Simulation summary

- monoclinic ordered Sn₁.₂₅Si₀.₇₅C (space group Pm): PBE average volume per atom 18.8 Å3/atom
- monoclinic Al₅InP₄As₂ (space group Cm): PBEsol average volume per atom 22.0 Å3/atom
- tetragonal ordered Ge₀.₉Si₀.₁ (space group I-4m2): Tersoff (force field) average volume per atom 22.3 Å3/atom
- rhombohedral PbTiSb₂ (space group R3m), -3.6% [0001] uniaxial strain: PBE lowest ω_opt(Γ) (< 0 if imaginary) 25.77 cm⁻¹
- triclinic NaH₂As₃O₉ (space group P-1), +0.5% biaxial strain parallel to (001): SevenNet-l3i5+D3(BJ) (machine-learned potential) average volume per atom 11.8 Å3/atom [measured: unstrained NaH2As3O9 (P-1): volume 11.56 Å³/atom (diffraction)]
- tetragonal Sr₂BiNbO₆ (space group I4/m): SevenNet-l3i5 (machine-learned potential) formation energy per atom -2.41 eV per atom
- tetragonal InGa₂N₃ (space group I-4m2), +1% [001] uniaxial strain: PET-OMat-S (machine-learned potential) lowest ω_opt(Γ) (< 0 if imaginary) 122.2 cm⁻¹
- GeO, sheet: HSEsol computed bandgap energy 3.22 eV
- SrAl2ZrO6 (space group P4/mmm): SevenNet-l3i5 (machine-learned potential) (remark: without LO-TO splitting) ω_max(Γ) 873 cm⁻¹
- NaBi (space group P4/mmm), at 0.5 GPa: CHGNet 0.3.0 (machine-learned potential) (remark: without LO-TO splitting) ω_max(Γ) 111 cm⁻¹
- rhombohedral NiCu₂Al (space group R-3m), +2.25% [0001] uniaxial strain: TPSS electronic density of states near the Fermi level (within about 0.2 eV) 0.612 states/eV per atom, Fermi velocity averaged over the Fermi surface 4.505 10⁵ m/s, strain energy 3.893 meV per atom, uniaxial stress (tension positive) 5.071 GPa
- ice XI (H₂O): LDA average volume per atom 8.4 Å3/atom [measured: volume 10.72 Å³/atom (diffraction)]
- orthorhombic AlSi₂Se₆ (space group C222): MACE-MPA-0 (machine-learned potential) (remark: doubtful: it relaxed to a cell whose proportions differ from the given one's by over 8%) lowest ω_opt(Γ) (< 0 if imaginary) -37.94 cm⁻¹
- cubic K₃ErI₆ (space group Fm-3m): HSE06 largest on-site spin moment 2.929 μB
- rhombohedral MgHgZn₃S₅ (space group R3m): PBE+U computed bandgap energy 0.93 eV
- monoclinic SnGe₂Se₃ (space group C2/m), +1.5% biaxial strain parallel to (010): LDA computed Eg (direct) 0.363 eV
- orthorhombic ZrO₂ (space group Pca2₁): PBEsol (remark: without LO-TO splitting) ω_max(Γ) 712 cm⁻¹ [measured: ZrO2 (monoclinic, P21/c): highest zone-centre phonon 753 cm⁻¹ (powder, Raman spectroscopy)]
- tetragonal SrPbHf₂O₆ (space group P4₂/mcm): HSE06@PBE computed bandgap energy 4.41 eV
- monoclinic AuAg (space group Pm), +2.25% shear, axes [010] and [001]: PBEsol mean nearest-neighbour distance 2.843 Å, minimum first-shell distance around Ag 2.828 Å, first-shell Ag bond distance (max.) 2.938 Å
- tetragonal Fe₂RuNi₂ (space group I4mm), same cell size and shape as Fe₂CoNi₂: PBEsol mean nearest-neighbour distance 2.450 Å, mean bond length between the Ru site and its 12 nearest neighbours 2.509 Å
- monoclinic HfZr₂TiSi₈ (space group Cm), +6.75% shear, axes [001] and [010]: PET-MAD-S 1.6 (machine-learned potential) strain energy 24.36 meV per atom, shearing stress (τ) 7.203 GPa
- TaWS3Se, sheet, +1% uniaxial strain in its plane, at right angles to a shortest lattice vector: RPBE computed bandgap energy 0.00 eV
- BiTi2SbO6 (space group Cm): SCAN (remark: doubtful: it includes the strain energy of another functional's geometry) formation energy per atom -2.19 eV per atom
- trigonal Zr₂AgCu₃ (space group P3m1): SevenNet-0 (machine-learned potential) elastic constant C11 97.75 GPa, elastic constant C12 108.9 GPa, elastic constant C13 89.53 GPa, elastic constant C33 193.2 GPa, elastic constant C44 32.21 GPa
- orthorhombic AgGaSe₂ (space group Ama2): PBE+D3 computed bandgap energy 0.00 eV [measured: AgGaSe2 (chalcopyrite, I-42d): band gap 1.8 eV (298 K)]
- tetragonal LaRu₂Ge₂ (space group I4/mmm): PBE electronic density of states near the Fermi level (within about 0.2 eV) 0.479 states/eV per atom, orientationally averaged unscreened plasma frequency 3.938 eV, in-plane Drude plasma frequency 3.100 eV, free-carrier plasma energy in the c direction 5.225 eV, ⟨ρλ⟩ (orientational average) 16.97 10⁻¹⁶ Ω m², basal-plane ρλ 26.25 10⁻¹⁶ Ω m²
- orthorhombic Ba₃Ti₂SnO₉ (space group Cmmm), at 10 GPa: rigid-ion Morse (force field) average volume per atom 12.5 Å3/atom
- tetragonal CrOsO₆ (space group P4/mbm): r2SCAN+rVV10 electronic density of states near the Fermi level (within about 0.4 eV) 0.418 states/eV per atom
- trigonal GaB₃As₂Sb₂ (space group P3m1), +0.8% [0001] uniaxial strain: PBEsol unit-cell parameter a 3.669 Å, c-axis length 12.38 Å, density ρ 5.699 g/cm³, mean nearest-neighbour distance 2.183 Å, minimum first-shell distance around As 2.088 Å, first-shell As bond distance (max.) 2.353 Å
- orthorhombic CsTiSSe (space group Pmm2): optB88-vdW electronic density of states near the Fermi level (within about 0.2 eV) 0.686 states/eV per atom, Fermi velocity averaged over the Fermi surface 1.411 10⁵ m/s, spin polarization near EF 79.20 %, largest on-site spin moment 0.864 μB
- monoclinic Ta₂Nb₂AsP₃ (space group Cm), +1.2% biaxial strain parallel to (010): PET-MAD-S 1.6 (machine-learned potential) strain energy 4.358 meV per atom, ⟨σ∥⟩ (tension positive) 3.499 GPa
- cubic HfOS (space group P2₁3): PBEsol elastic constant C44 63.85 GPa, Poisson's ratio (Voigt–Reuss–Hill average) 0.323, polycrystalline longitudinal sound velocity 5.296 km/s, aggregate shear-wave velocity VS 2.706 km/s, θD from elastic constants 367.0 K